Computed values

PBE+U run on GdCo9Si4 (space group I4/mcm) finished: net spin moment = 0.1 μB per atom; vs experiment: saturation moment per atom = 0.3581 μB (polycrystal, 3 K, SQUID magnetometry)
DFT-PBE run on TiReS2Se2 (space group P3m1) finished: net spin moment = 0.1 μB per atom
DFT-PBE run on MgMnSc2 (space group Pmm2), at 8 GPa finished: net spin moment = 0.4 μB per atom
SCAN run on FeCoB2 (space group Pmc21), -2.4% biaxial strain parallel to (001) finished: net spin moment = 0.3 μB per atom
DFT-PBEsol run on TaVSe5 (space group C2/m) finished: net spin moment = 0.1 μB per atom
DFT-PBE run on Sr2HgCrS4 (space group P4/mmm), [001], [100] shear strain component = +3% finished: net spin moment = 0.0 μB per atom
DFT-r2SCAN run on MnAgAl2 (space group P4/mmm), keeping the MnNiAl2 lattice finished: net spin moment = 0.4 μB per atom
DFT (LDA) run on CeAgSb2 (space group P4/nmm) finished: net spin moment = 0.1 μB per atom; vs experiment: saturation moment per atom = 0.1 μB (tetragonal ZrCuSi2 type, single crystal, 2 K, SQUID magnetometry)
mBJ run on MgCr2O4 (space group I41/amd), +2% biaxial strain in the (001) plane finished: net spin moment = 0.0 μB per atom
DFT-PBEsol run on CuMnO2 (space group P-1), +1.2% biaxial strain parallel to (100) finished: net spin moment = 0.0 μB per atom
DFT-PBE run on Pr2VCrO6 (space group P4/mmm) finished: net spin moment = 0.9 μB per atom
DFT (LDA) run on FePdCo2 (space group I4/mmm), under biaxial strain of +2.4% in the (001) plane, other dimensions fixed finished: net spin moment = 1.6 μB per atom
DFT-r2SCAN run on KBaFeO3 (space group Cmce) finished: net spin moment = 0.0 μB per atom
DFT (LDA) run on VPtSSe3 (space group P3m1), -0.8% biaxial strain parallel to (0001) finished: net spin moment = 0.2 μB per atom
DFT-PBEsol run on RhCu (space group P-6m2), +2% biaxial strain in the (0001) plane (remark: doubtful) finished: net spin moment = 0.2 μB per atom
DFT-HSE06 run on SrFeCO2 (space group P4/mmm), spins ferromagnetic finished: net spin moment = 0.4 μB per atom
WC run on Hf2NbTiO8 (space group Pmm2) finished: net spin moment = 0.1 μB per atom
DFT-r2SCAN run on MnCr2Se2O10 (space group C2/m) finished: net spin moment = 0.3 μB per atom
DFT-r2SCAN run on CsMnI3 (space group P63/mmc), +3% biaxial strain in the (0001) plane finished: net spin moment = 0.0 μB per atom
DFT-PBE run on Mo2CrB2 (space group P4/mbm) finished: net spin moment = 0.0 μB per atom
DFT (LDA) run on CdCuO2 (space group R3m), -0.5% uniaxial strain parallel to [0001] finished: net spin moment = 0.0 μB per atom
DFT-PBEsol run on FeCoPtNi (space group Pmmm), -0.8% biaxial strain parallel to (010) finished: net spin moment = 1.4 μB per atom; vs experiment: unstrained Fe0.25Co0.25Ni0.25Pt0.25 (alloy, Fm-3m): saturation moment per atom = 1.456 μB (50 K, isothermal magnetization curve)
PBE+U run on Na3Cr2FeO6 (space group C2/m) finished: net spin moment = 0.0 μB per atom
DFT (LDA) run on Fe4Co (space group I4/mmm) finished: net spin moment = 2.3 μB per atom
DFT-r2SCAN run on Rb3PtVO4 (space group Cmcm) finished: net spin moment = 0.0 μB per atom
r2SCAN+rVV10 run on MnCl2 (space group R-3m), on the lattice of CoCl2 finished: net spin moment = 1.7 μB per atom
DFT-PBE run on Sr2MnCoO6 (space group P4/mmm), -1.5% biaxial strain parallel to (110) finished: net spin moment = 0.5 μB per atom
DFT-r2SCAN run on CoNiO2 (space group R-3m) finished: net spin moment = 0.2 μB per atom
DFT-PBEsol run on Pb2RuGeO6 (space group I4/m) finished: net spin moment = 0.2 μB per atom
vdW-DF-cx run on MnFe2 (space group C2/m), -1.5% uniaxial strain parallel to [100] (remark: doubtful) finished: net spin moment = 0.0 μB per atom
DFT-PBEsol run on ZrTiCu2 (space group P4mm) (remark: doubtful) finished: net spin moment = 0.2 μB per atom
DFT-PBEsol run on SrCaHfIrO6 (space group I-4), +0.75% uniaxial strain parallel to [100] finished: net spin moment = 0.1 μB per atom